DFT results

* K$_{2}$ZrRuO$_{6}$ (potassium zirconium ruthenium oxide) (space group Amm2): PBEsol+DMFT calculated energy gap 0.00 eV
* MgZrIrGa intermetallic (space group F$\bar{4}$3m): r2SCAN meta-GGA elastic stiffness c44 99.32 GPa, Poisson's ratio (Voigt–Reuss–Hill average) 0.338
* Y$_{3}$RuNi$_{2}$ intermetallic (space group P4/mmm), fixed Y$_{3}$RuAu$_{2}$ cell: GGA-PBEsol electrical resistivity at 300 K 17.5 μΩ cm
* Sn2HfSiO8 (space group Cmmm): HSE06 hybrid DFT calculated minimum direct band gap 4.088 eV
* Nb$_{2}$AuC (niobium gold carbide) (space group P6$_{3}$/mmc): HSE06 hybrid DFT lowest zone-center optical phonon frequency (negative if imaginary) 56.85 cm^-1
* Fr2Ga2As2O (space group C2/m): GGA-PBEsol (remark: doubtful) ⟨ε$_{∞}$⟩ 7.843, long-wavelength refractive index n$_{∞}$ averaged over polarisation directions 2.800
* Mg2Cd3Te5 (space group I-4m2), +0.8% uniaxial strain along [100]: GGA-PBEsol calculated minimum direct band gap 1.232 eV; vs expt.: Cd0.6Mg0.4Te (alloy, F-43m): band gap 2.35 eV (film, 5 K)
* V$_{2}$AuC (vanadium gold carbide) (space group R$\bar{3}$m): mBEEF density of states within about 0.2 eV of the Fermi energy 0.630 states/eV per atom, mean magnitude of the group velocity on the Fermi surface 3.348 10⁵ m/s